Computed values

La3Te2I2 (space group R-3m) / vdW-DF3-opt2 / magnetic moment: 0.00 μB per atom
Bi2Zn5Si4F36 (space group P-3) / HSE06+D3 / magnetic moment: 0.00 μB per atom
GaIrBa (space group P4/nmm) / r2SCAN+rVV10 / magnetic moment: 0.00 μB per atom
MoBiNaO6 (space group R3) / r2SCAN+U / magnetic moment: 0.00 μB per atom
Cu2Ca3Si2 (space group P-3m1) / DFT-r2SCAN / magnetic moment: 0.00 μB per atom
HgSrK2F6 (space group P21/c) / DFT-r2SCAN / magnetic moment: 0.00 μB per atom
CaGe2P2 (space group R-3m) / r2SCAN+rVV10 / magnetic moment: 0.00 μB per atom
AlScRa2O5 (space group Imma) / DFT-r2SCAN / magnetic moment: 0.00 μB per atom
TlY2F7 (space group Cmmm) / DFT-r2SCAN / magnetic moment: 0.00 μB per atom
ZnRhSb (space group Pnma) / DFT-r2SCAN / magnetic moment: 0.00 μB per atom
Al4ErLa (space group P6/mmm) / DFT-r2SCAN (remark: 4f moments left out) / magnetic moment: 0.00 μB per atom
sodium aluminum tetrafluoride (NaAlF4) (space group Cmcm) / r2SCAN+rVV10 / magnetic moment: 0.00 μB per atom
Sm2Ti2O7 (space group Fd-3m) / DFT-r2SCAN (remark: 4f moments left out) / magnetic moment: 0.00 μB per atom
Ni2USi2 (space group I4/mmm) / DFT-r2SCAN / magnetic moment: 0.00 μB per atom
InPbCl7 (space group C2/m) / r2SCAN+rVV10 / magnetic moment: 0.00 μB per atom
Cd2EuSb2 (space group P-3m1) / r2SCAN+rVV10 (remark: the magnetic order is undecided) / magnetic moment: 1.40 μB per atom; vs experiment: saturation moment per atom 1.4 μB (trigonal, single crystal, in a saturating field, 2 K, isothermal magnetisation)